crystal & space group & system & experiment & method & remark & volume [Å³/atom] \\
\hline
WC-type ZrSe & P-6m2 & - & - & DFT (r2SCAN) & - & 20.1 \\
CaLaAlSn & Amm2 & - & - & SG4 & - & 29.2 \\
tetragonal TiRu$_{2}$Ni & No. 123 & - & - & DFT (PBEsol) & - & 12.9 \\
orthorhombic Sc$_{3}$Li$_{4}$Si$_{4}$ & No. 71 & - & - & DFT (PBEsol) & - & 15.8 \\
monoclinic Ga$_{2}$S$_{3}$ & No. 8 & +0.8% uniaxial deformation along [001] & unstrained Ga2S3 (Cc): volume = 21.34 Å³/atom (294 K, diffraction) & DFT (r2SCAN) & - & 24.2 \\
In5Te6 & C2/m & - & - & MACE-MPA-0 (machine-learned potential) & - & 31.8 \\
monoclinic V$_{7}$Mo$_{2}$ & No. 12 & under 6 GPa pressure & - & DFT (PBEsol) & - & 13.1 \\
monoclinic TaTi$_{2}$W$_{3}$Al$_{2}$ & No. 5 & - & - & DFT (PBEsol) & - & 15.7 \\
tetragonal Mg$_{2}$Ti$_{2}$Ir$_{2}$InAl & No. 115 & - & - & DFT (PBEsol) & - & 15.6 \\
C12H10Cl2HgN2O4 & P-1 & at 2 GPa & C12H10Cl2HgN2O4 (P-1) at ambient pressure: volume = 11.63 Å³/atom (298 K, diffraction) & PET-OMat-S+D3(BJ) (machine-learned potential) & - & 10.1 \\
SbTeSe3 & P21/m & at 4.5 GPa & - & DFT (PBEsol) & - & 24.3 \\
trigonal VPt$_{2}$SSe$_{5}$ & No. 156 & - & - & BEEF-vdW & doubtful: it relaxed to a cell whose proportions differ from the given one's by over 8% & 22.5 \\